{"formula": "α-germanium nitride", "case": "In substitutional on Ge (site 2 of 2), site fraction 1/12", "xc": "PBEsol", "computed widest gap near the Fermi level [eV]": 2.041, "computed gap between filled and empty levels [eV]": 0.000}
{"formula": "ZrSn3S8", "sg": "R-3m", "xc": "PBEsol", "computed widest gap near the Fermi level [eV]": 0.581, "computed gap between filled and empty levels [eV]": 0.581}
{"formula": "PbBi2ZrO6", "sg": "R3", "xc": "HSEsol", "computed widest gap near the Fermi level [eV]": 3.098, "computed gap between filled and empty levels [eV]": 3.098}
{"formula": "CdHg₃Se₄", "sg": "P4̄2m", "case": "neutral Cd self-interstitial, -0.5% biaxial strain in the (001) plane, 32-atom supercell", "xc": "PBEsol", "computed widest gap near the Fermi level [eV]": 0.309, "computed gap between filled and empty levels [eV]": 0.309}
{"formula": "Al₃NO₃", "sg": "R3̄m", "case": "neutral O self-interstitial, 28-atom simulation cell", "xc": "PBE", "computed widest gap near the Fermi level [eV]": 2.434, "computed gap between filled and empty levels [eV]": 2.434}
{"formula": "Ba₂ZrTiO₆", "sg": "Fm3̄m", "case": "neutral Ti monovacancy, 40-atom simulation cell", "experiment": "undoped Ba2ZrTiO6 (alloy, Pm-3m): band gap 3.3 eV (diffuse reflectance)", "xc": "PBE+U", "remark": "doubtful: the moment doesn't fit the electron count, so bands are partly filled on this k-mesh", "computed widest gap near the Fermi level [eV]": 2.148, "computed gap between filled and empty levels [eV]": 0.000}
{"formula": "silicon carbide", "sg": "Imm2", "case": "Ga substitutional on Si, -3% biaxial strain in the (110) plane, 1/16 doping", "experiment": "undoped SiC (4H, P63mc): band gap 3.2 eV (indirect)", "xc": "LDA", "computed widest gap near the Fermi level [eV]": 0.846, "computed gap between filled and empty levels [eV]": 0.000}
{"formula": "Ti₂CO₂", "sg": "I4̄m2", "case": "As substitutional on C, site fraction 1/5", "xc": "r²SCAN+rVV10", "remark": "doubtful: the moment doesn't fit the electron count, so bands are partly filled on this k-mesh", "computed widest gap near the Fermi level [eV]": 0.800, "computed gap between filled and empty levels [eV]": 0.000}
{"formula": "strontium stannate", "sg": "Imma", "case": "Cl substitutional on O (3-fold site), site fraction 1/24", "experiment": "SrSnO3 (Pnma): optical gap 3.88 eV (298 K, direct allowed transition, undoped, UV-visible absorption)", "xc": "PBE", "computed widest gap near the Fermi level [eV]": 1.250, "computed gap between filled and empty levels [eV]": 0.000}
{"formula": "Ge₂Si₅", "sg": "Cm", "xc": "GFN1-xTB (tight binding)", "computed widest gap near the Fermi level [eV]": 0.383, "computed gap between filled and empty levels [eV]": 0.383}
{"formula": "Hf3ZrO8", "sg": "Pmm2", "xc": "r²SCAN0", "computed widest gap near the Fermi level [eV]": 7.187, "computed gap between filled and empty levels [eV]": 7.187}
{"formula": "VS₂O₈", "sg": "R3", "case": "N substitutional on O (site 8 of 8), site fraction 1/24", "xc": "PBE", "remark": "doubtful", "computed widest gap near the Fermi level [eV]": 0.861}
{"formula": "Ge₅Si", "sg": "Imm2", "case": "biaxially strained by -0.75% in the (001) plane", "xc": "LDA", "computed widest gap near the Fermi level [eV]": 0.354, "computed gap between filled and empty levels [eV]": 0.354}
{"formula": "W₃MoS₈", "sg": "Imm2", "case": "neutral S monovacancy (site 2 of 4), 24-atom simulation cell", "experiment": "Mo0.25W0.75S2 (alloy, P63/mmc): optical gap 1.9 eV (1 layer, reflectance contrast at room temperature)", "xc": "PBE", "computed widest gap near the Fermi level [eV]": 0.445, "computed gap between filled and empty levels [eV]": 0.445}
{"formula": "GaAlO₃", "sg": "R32", "experiment": "GaAlO3 (alloy, R-3c): band gap 6.45 eV (film, XPS energy-loss onset)", "xc": "PBE", "computed widest gap near the Fermi level [eV]": 3.732, "computed gap between filled and empty levels [eV]": 3.732}
{"formula": "B₄NP₃", "sg": "Pmm2", "case": "neutral P monovacancy (site 2 of 2), 32-atom simulation cell", "xc": "PBE", "computed widest gap near the Fermi level [eV]": 1.040, "computed gap between filled and empty levels [eV]": 0.000}
{"formula": "ZnInGaTe₄", "sg": "I4̄", "xc": "RPBE+D3", "computed widest gap near the Fermi level [eV]": 1.105, "computed gap between filled and empty levels [eV]": 1.105}
{"formula": "W₄S₅SeTe₂", "sg": "Cm", "xc": "r²SCAN+D3(BJ)", "computed widest gap near the Fermi level [eV]": 0.575, "computed gap between filled and empty levels [eV]": 0.575}
{"formula": "LiScBi₂O₇", "sg": "C2", "xc": "PBEsol0", "remark": "doubtful", "computed widest gap near the Fermi level [eV]": 2.603}
{"formula": "HfZrO4", "sg": "P-421m", "case": "neutral Hf-on-Zr antisite, 24-atom cell", "xc": "HSE06", "computed widest gap near the Fermi level [eV]": 5.476, "computed gap between filled and empty levels [eV]": 5.476}
{"formula": "In₆AlAs₇", "sg": "P1", "case": "neutral As monovacancy (site 5 of 7), 28-atom simulation cell", "xc": "r2SCAN", "computed widest gap near the Fermi level [eV]": 0.284, "computed gap between filled and empty levels [eV]": 0.000}
{"formula": "MgMnF₄", "sg": "Cmmm", "xc": "HSE06", "computed widest gap near the Fermi level [eV]": 5.093, "computed gap between filled and empty levels [eV]": 5.093, "largest spin moment on one atom [μB]": 4.658}
{"formula": "zinc aluminate spinel", "case": "Si substitutional on Al, with 12.5% silicon", "xc": "PBEsol", "computed widest gap near the Fermi level [eV]": 3.559, "computed gap between filled and empty levels [eV]": 0.000}
{"formula": "Cs2Se", "sg": "Pnma", "xc": "HSE06", "computed widest gap near the Fermi level [eV]": 2.951, "computed gap between filled and empty levels [eV]": 2.951}